Simulation summary

With r2SCAN+rVV10, we obtain for PbBi2NiO6 [P2_1/c, no. 14] a ρ_calc of 9.91 g/cc, a formation energy ΔEcp relative to the most competing phases of 52 meV atom⁻¹ and a cohesive energy per atom of 4.21 eV per atom.
Calculations on a Ti6ZnSb(100) slab [Pm-3, no. 200] with PBEsol yield a surface energy γ of 1.9 J/m2.
Calculations on BiSbTeSe2 [R3m, no. 160] with HSE06 yield a computed Eg^dir of 0.39 eV and a computed E_gap with SO coupling of 0.13 eV. In experiments on BiSbTeSe2 (alloy, R-3m), the band gap is 0.26 eV (5 K, onset of infrared transmittance). In experiments on BiSbTeSe2 (tetradymite solid solution, R-3m), the band gap is 0.3 eV (77 K, scanning tunneling spectroscopy).
With r2SCAN, we obtain for a Mn3Fe(110) slab [P1, no. 1] a surface energy γ of 1.9 J/m2.